Computed values

Q: What does DFT (r2SCAN) give for Ba4Bi3 (space group I-43d) (-1.5% biaxial strain in the (111) plane)?
A: The average volume per atom is 42.7 A^3/atom.
When unstrained Ba4Bi3 (I-43d) is measured, the volume is 41.94 Å³/atom (diffraction).

Q: What does optB86b-vdW give for TiMoCo6 (space group P-6m2)?
A: The average volume per atom is 11.2 A^3/atom.

Q: What does PET-OMat-S (machine-learned potential) give for Pt6TiSi2 (space group P-6) (-2% biaxial strain in the (0001) plane)?
A: The average volume per atom is 15.1 A^3/atom.

Task: estimate the PET-OMat-S (machine-learned potential) result for Pb4SSeTe2 (space group C2/m) (-1.5% uniaxial strain along [100]).
Answer: average volume per atom 31.7 A^3/atom

Q: What does DFT (r2SCAN) give for Y2ScGaN4 (space group R-3m)?
A: The average volume per atom is 12.5 A^3/atom.

Task: estimate the CHGNet 0.3.0 (machine-learned potential) result for ZrMoC2 (space group R-3m).
Answer: average volume per atom 11.6 A^3/atom

Q: What does rev-vdW-DF2 give for Ga2B2N3As (space group Pmm2) (at 6 GPa)?
A: The average volume per atom is 12.4 A^3/atom.

Task: estimate the DFT (PBE) result for BaSrNCl (space group R3m).
Answer: average volume per atom 26.4 A^3/atom

Q: What does DFT (PBE) give for rock-salt lanthanum monophosphide?
A: The average volume per atom is 27.7 A^3/atom.
Measurements on it find a volume of 27.34 Å³/atom (diffraction).

Task: estimate the PET-OMat-S (machine-learned potential) result for Eu2CdZn (space group P4/mmm).
Answer: average volume per atom 28.5 A^3/atom

Q: What does PET-OMAD-S (machine-learned potential) give for CGeSi14 (space group P-42m)?
A: The average volume per atom is 18.7 A^3/atom.

Task: estimate the DFT (PBE) result for calcium titanium sulfide (space group P4mm).
Answer: average volume per atom 24.1 A^3/atom

Q: What does MACE-MPA-0 (machine-learned potential) give for CdZn4S5 (space group R3m) (-1.2% biaxial strain in the (10-10) plane)?
A: The average volume per atom is 21.0 A^3/atom.

Q: What does DFT-LDA give for Hf2MoSi6 (space group I4/mmm)?
A: The average volume per atom is 14.6 A^3/atom.

Task: estimate the PET-OMAD-S (machine-learned potential) result for CdSn2O3 (space group C2/m).
Answer: average volume per atom 17.6 A^3/atom

Q: What does DFT (PBEsol) give for SnC (space group Fm-3m)?
A: The average volume per atom is 13.4 A^3/atom.